[r2SCAN+rVV10] ZnCl2 [I-42d]: mean atomic volume = 24 Å^3/atom [observed: ZnCl2 (P21/c): volume = 25.10 Å³/atom (diffraction)]
[r2SCAN+U] Fe3O4 [C2/m]: formation energy from the elements = -1.6 eV atom⁻¹ [observed: Fe3O4 (Fd-3m): formation enthalpy = -1118.4 kJ/mol]
[DD-r2SCANH with spin-orbit coupling] Cs2AgTaSe4 [C2]: E_g^dir − E_g (DD-r2SCANH) = 0.10 eV
[GGA-PBE] ThBiTe [I4/mmm]: density = 10.01 g cm⁻³, signed distance to the hull of all other phases (positive above) = 27 meV atom⁻¹, cohesion energy = 4.62 eV atom⁻¹, DOS at the Fermi level = 0.57 per eV per atom
[r2SCAN+rVV10] Zn4CsAs3 [P4/mmm]: density = 5.65 g cm⁻³, signed distance to the hull of all other phases (positive above) = -42 meV atom⁻¹, cohesion energy = 2.49 eV atom⁻¹
[HSE] ReMoK3O8 [R3m]: calculated minimum direct band gap = 4.64 eV
[r2SCAN+rVV10] SnNiMn [F-43m]: max. atomic moment = 3.79 μB, magnetisation μ_0M = 0.85 T, magnitude of the spin polarisation of the Fermi-level density of states = 16 %, E(lowest non-FM order) − E(FM) = 90.2 meV per magnetic atom
[HSEsol] RbAuTe [P63/mmc]: magnetic moment = 0.0 Bohr magnetons per atom